RPBE predicts that calcite-type AlBO3 (+1.5% biaxial strain in the (0001) plane) has a theoretical smallest direct gap of 6.055 eV.

HSE06@PBE predicts that monoclinic ordered Ge0.25Si0.75 [P2/m, No. 10] has a theoretical band gap of 0.8 eV.

GW (G₀W₀@PBEsol) gives orthorhombic ordered Zr0.5Ti0.5O2 [Cmmm, No. 65] (-1% biaxial strain in the (001) plane) a theoretical band gap of 3.5 eV. Experimentally, unstrained Zr0.5Ti0.5O2 (alloy, Pbcn) has a band gap of 3.65 eV (diffuse reflectance at room temperature).

GGA-PBEsol gives rhombohedral TeSO6 [R-3, No. 148] (at 3 GPa) a change in volume of -2.141 %.

PET-MAD-S 1.6+D3(BJ) (machine-learned potential) predicts that rhombohedral CdSnO3 [R32, No. 155] (+0.75% uniaxial strain along [1-100]) has a volume of 13 Å³/atom.

revPBE gives cubic Zr4CN3 [Pm-3m, No. 221] (at 7.5 GPa) a theoretical band gap of 0.0 eV.

GW (G₀W₀@PBE) gives cubic SrHfMoO6 [F-43m, No. 216] a theoretical smallest direct gap of 2.250 eV.

PET-OMat-S (machine-learned potential) predicts that FeSi-type RuSi [P213] (at 4.5 GPa) (remark: without LO-TO splitting) has a top optical phonon of 438 cm-1.

GGA-PBE gives GaBNSb [R3m] a volume of 16 Å³/atom.

GGA-PBEsol gives rhombohedral Zr3Mo3Si2 [R32, No. 155] (+2% biaxial strain in the (0001) plane) a density of states within about 0.2 eV of the Fermi level of 1.015 states/eV per atom, an energy relative to the unstrained cell of 10.74 meV/atom and a mean in-plane stress, positive in tension of 5.274 GPa.

vdW-DF2 predicts that trigonal MgAl2SnO6 [P-3m1, No. 164] (-3% biaxial strain in the (0001) plane) has a volume of 12 Å³/atom.

PET-MAD-S 1.6+D3(BJ) (machine-learned potential) gives CsPbI3 [Pm-3m] (at 2 GPa) a longitudinal speed of sound in a polycrystal of 2.698 km/s, a transverse speed of sound in a polycrystal of 1.350 km/s and an elastic Debye temperature of 126.3 K.

GGA-PBE gives Pb2Si2Ge3C [Fmm2] an energy of formation of 0.4 eV/atom.

PET-OMat-S (machine-learned potential) predicts that ThRu2Pb2 [I4/mmm] (remark: doubtful: the cell is unstable against strain in DFT) has an elastic constant C11 of 90.38 GPa, an elastic constant C12 of 137.1 GPa, an elastic constant C13 of 101.3 GPa, an elastic constant C33 of 164.2 GPa and an elastic constant C44 of 14.12 GPa.

GGA-PBEsol gives orthorhombic RuRhCo2 [Cmmm, No. 65] (-0.8% biaxial strain in the (001) plane) a longest distance from Co to its first shell of neighbours of 2.590 Å and a strain normal to the (001) plane of 0.556 %.

GGA-PBE predicts that orthorhombic Ba2SrTi3O9 [Amm2, No. 38] has a hole mass (harmonic mean over directions) of 1.137 m_e.